DFT results

Na2RbSe4Ta(100) slab [I-42m], 11.3-Å-thick slab by hybrid DFT (HSE06) -> ionization potential 6.3 eV
Ge5La8Te [I-4], Sn_Ge defect (site 1 of 2), 1 out of 10 by AM05 (remark: doubtful: it includes the strain energy of another functional's geometry) -> substitution energy 0.3 eV
Zr2Ni2InSb [I-42d] by DFT (r2SCAN) -> calculated band gap 0.6 eV
wurtz-stannite AgCd2GaSe4 by hybrid DFT (HSE06) -> lattice constant a 8.565 Å, lattice constant b 7.284 Å, lattice constant c 6.957 Å, density 5.497 g/cm³, mean distance to the nearest neighbour 2.508 Å, mean distance from Ag to its 4 nearest neighbours 2.683 Å [expt.: a = 8.405, b = 7.193, c = 6.843 Å (powder X-ray diffraction, on the paper's own axes); AgCd2GaSe4 (orthorhombic wurtzite superstructure): density 5.763 g/cm³ (calculated from lattice parameters)]
S6Sn2Te [P-31m] by rVV10 -> elastic constant C13 16.22 GPa, elastic constant C33 31.15 GPa, elastic constant C44 9.63 GPa, Poisson's ratio (Hill average) 0.276
As3Ba2Pd4Zn [P-4m2], Pt_Pd defect (site 2 of 3), 1 out of 16 by hybrid DFT (HSE06) (remark: doubtful: the cells may differ in a second way, such as a distortion that only some of them made, so their differences needn't come from the stated change) -> substitution energy 0.1 eV
OTi3Zn2(001) slab [P4_132], 8.4-Å-thick slab by HISS (remark: doubtful: it includes the strain energy of another functional's geometry) -> surface energy 2.0 J/m2
CoIr2Zn [P4mm] by DFT (PBEsol) -> bulk modulus 242 GPa
CClLa2N3 [Cmmm], v_Cl^0 defect, 28-site supercell by DFT-LDA (remark: doubtful) -> net spin moment of the cell 0.000 μB, largest spin moment on one atom 0.000 μB
ordered GeS0.5Se0.5, isolated sheet by EV93 -> ionization potential 3.9 eV
Cr3Rh7 [C2/m] by DFT (PBEsol) (remark: not the ground state) -> magnetic moment 0.4 μB/atom
MoTi4 [P-1], Ti_Mo^0 defect, 30-site supercell by DFT (r2SCAN) -> density of states within about 0.4 eV of the Fermi level 1.308 states/eV per atom
WVO4 [Pmn21], (010) surface, 9.4 Å film by DFT (PBEsol) -> density of states within about 0.2 eV of the Fermi level 0.359 states/eV per atom, spin polarisation near the Fermi level 55.27 %, largest spin moment on one atom 1.346 μB
La2OSn(100) slab [P4/nmm], 9.4-Å-thick slab by hybrid DFT (HSE06) -> density of states within about 0.2 eV of the Fermi level 0.231 states/eV per atom
low-temperature orthorhombic CNNa(001) slab [Pmmn], 14.6-Å-thick slab by HISS (remark: doubtful: it includes the strain energy of another functional's geometry) -> surface energy 0.5 J/m2
AlHfPd6 [P4/mmm] by DFT (r2SCAN) -> lattice constant a 3.946 Å, lattice constant c 7.786 Å